DFT results

With PET-OMat-S (machine-learned potential), we obtain for Si2CGe (space group I-42d) (-0.75% biaxial strain in the (100) plane) a V/N of 15.0 Å3/atom.
With vdW-DF2, we obtain for Pb2ZrTiO6 (space group Cm) a V/N of 15.0 Å3/atom.
Calculations on W3Mo3B2P2 (space group Amm2, no. 38) with DFT (PBEsol) yield a V/N of 12.6 Å3/atom.
Calculations on NbWMo2 (space group Cmm2, no. 35) (+3% uniaxial deformation along [100]) with PET-OMat-S (machine-learned potential) yield a V/N of 16.7 Å3/atom.
With DFT (PBEsol), we obtain for HfCo3P2 (space group P6/mmm, no. 191) a V/N of 12.0 Å3/atom.
With DFT (PBEsol), we obtain for SiO2 (silicon dioxide) (space group Fd-3m, no. 227) a V/N of 17.1 Å3/atom. As measured, it has a volume of 15.04 Å³/atom (diffraction).
Calculations on normal spinel magnesium orthostannate with PET-OMAD-S+D3(BJ) (machine-learned potential) yield a V/N of 11.1 Å3/atom.
Calculations on bixbyite gallia with r2SCAN meta-GGA yield a V/N of 10.0 Å3/atom. In experiments on Ga2O3 (C2/m), the volume is 10.44 Å³/atom (273 K, diffraction).
Calculations on KYCu2O4 (space group Amm2, no. 38) with SevenNet-0 (machine-learned potential) yield a V/N of 13.8 Å3/atom.
With DFT (PBE), we obtain for MoGeSi (space group Cm, no. 8) a V/N of 14.6 Å3/atom.
Calculations on MnFe3Co2Ni2 (space group Fmmm, no. 69) (+1% equibiaxial strain in (001)) with PET-OMat-S (machine-learned potential) yield a V/N of 11.8 Å3/atom.
Calculations on ZnFeTe2 (space group Pmmm, no. 47) with MACE-MPA-0 (machine-learned potential) (remark: doubtful) yield a V/N of 22.7 Å3/atom.
With DFT-LDA, we obtain for SnGe6C (space group P3m1, no. 156) a V/N of 20.1 Å3/atom.
With DFT (PBEsol), we obtain for 27R-silicon carbide (+3% equibiaxial strain in (0001)) a V/N of 10.9 Å3/atom. Experiment gives unstrained SiC (27-layer polytype, R3m) a volume of 10.34 Å³/atom (diffraction).
With PET-OMAD-S (machine-learned potential), we obtain for ordered In0.5Al0.5O (space group R-3m, no. 166) a V/N of 11.7 Å3/atom.
With DFT (PBEsol), we obtain for YSc2In2N5 (space group R3m) (+1% biaxial strain in the (0001) plane) a V/N of 12.5 Å3/atom.
Calculations on Ti2N2O (space group Cmc21) with RPBE yield a V/N of 17.1 Å3/atom.
With DFT (PBE), we obtain for α-molybdenum disilicide (-1.5% equibiaxial strain in (110)) a V/N of 13.2 Å3/atom. In the lab, unstrained MoSi2 (I4/mmm) shows a volume of 13.42 Å³/atom (diffraction).
Calculations on HgSiNAs (space group P3m1, no. 156) with DFT (PBE) yield a V/N of 19.4 Å3/atom.
Calculations on ordered Na2S0.5Se0.5 (space group P4/mmm, no. 123) (-2% equibiaxial strain in (001)) with DFT (PBEsol) yield a V/N of 23.6 Å3/atom.
With r2SCAN meta-GGA, we obtain for BaSrTiSnO6 (space group Pmmm, no. 47) (external pressure of 2.5 GPa) a V/N of 12.9 Å3/atom.
With MACE-MPA-0 (machine-learned potential), we obtain for SrMn2BiO6 (space group I4mm, no. 107) a V/N of 12.4 Å3/atom.
Calculations on Ba2CrMnO6 (space group P-3m1) (+1% biaxial strain in the (0001) plane) with DFT (PBE) yield a V/N of 14.1 Å3/atom.
With MACE-MPA-0 (machine-learned potential), we obtain for SrLaCuO4 (space group Cmcm, no. 63) a V/N of 13.5 Å3/atom.
Calculations on ordered CoGe0.25Si0.75 (space group R3, no. 146) (+1% equibiaxial strain in (10-10)) with GFN1-xTB (tight binding) yield a V/N of 11.7 Å3/atom.
With PBE+SOC, we obtain for antifluorite magnesium plumbide (external pressure of 4.5 GPa) a V/N of 25.2 Å3/atom. Experiment gives Mg2Pb (Fm-3m) at ambient pressure a volume of 26.38 Å³/atom (293 K, diffraction).
With GFN1-xTB (tight binding), we obtain for ordered Si0.5Ge0.5 (space group Pmma, no. 51) a V/N of 23.1 Å3/atom.
With PET-OMat-S+D3(BJ) (machine-learned potential), we obtain for ordered W0.5Mo0.5Te2 (space group Cm, no. 8) (external pressure of 3 GPa) a V/N of 23.2 Å3/atom.
With DFT (PBEsol), we obtain for FeB4 (iron tetraboride) (space group Pnnm, no. 58) a V/N of 7.1 Å3/atom. As measured, it has a volume of 7.28 Å³/atom (diffraction).
With DFT (PBEsol), we obtain for PtNiCu2 (space group R3m, no. 160) (+1% equibiaxial strain in (10-10)) a V/N of 12.4 Å3/atom.
Calculations on PtNiGeSi (space group Pmn21) with DFT-LDA yield a V/N of 13.9 Å3/atom.
Calculations on In2GeSiO7 (space group Cm, no. 8) with SevenNet-0 (machine-learned potential) yield a V/N of 12.9 Å3/atom.